With PBE, we obtain for cubic perovskite NiNdO3 a mean atomic volume of 10.9 Å³ per atom. As measured, NiNdO3 (Pnma) has a volume of 11.04 Å³/atom (diffraction).

With MACE-MPA-0 (machine-learned potential), we obtain for rhombohedral In5NP2As2 (R3m, rhombohedral) a mean atomic volume of 25.4 Å³ per atom.

With LDA, we obtain for rhombohedral ordered Sc0.5In0.5N (R-3m, rhombohedral) a mean atomic volume of 11.5 Å³ per atom.

Calculations on trigonal Ni2NCl (P3m1, trigonal) with PBEsol yield a mean atomic volume of 12.8 Å³ per atom.

Calculations on orthorhombic LaBCO (Pmmm, orthorhombic) ((001) plane strained biaxially by +3%) with r²SCAN yield a mean atomic volume of 14.3 Å³ per atom.

With SevenNet-l3i5 (machine-learned potential), we obtain for cubic Sn2LaNaO6 (Fm-3m, cubic) (under 2.5 GPa pressure) a mean atomic volume of 13.3 Å³ per atom.

With PBEsol, we obtain for tetragonal Hf4Co4Si7 (I4/mmm, tetragonal) a mean atomic volume of 13.5 Å³ per atom.

Calculations on tetragonal copper(II) oxide (P42/mmc, tetragonal) ((001) plane strained biaxially by +1.6%) with PET-MAD-S 1.6 (machine-learned potential) yield a mean atomic volume of 10.9 Å³ per atom. Experimentally, unstrained CuO (C2/c) has a volume of 10.13 Å³/atom (diffraction).

With EAM (force field), we obtain for rhombohedral CuNi2Co (R3m, rhombohedral) a mean atomic volume of 11.2 Å³ per atom.

With LDA, we obtain for trigonal Sn2GeTe3 (P-3m1, trigonal) (+1.2% strain applied along the [1-100] axis) a mean atomic volume of 28.4 Å³ per atom.

Calculations on orthorhombic hafnium orthosilicate (Cmmm, orthorhombic) with CHGNet 0.3.0 (machine-learned potential) yield a mean atomic volume of 10.3 Å³ per atom. When HfSiO4 (I41/amd) is measured, the volume is 10.73 Å³/atom (diffraction).

Calculations on orthorhombic CuNiRu (Fmm2, orthorhombic) with PBE yield a mean atomic volume of 12.6 Å³ per atom.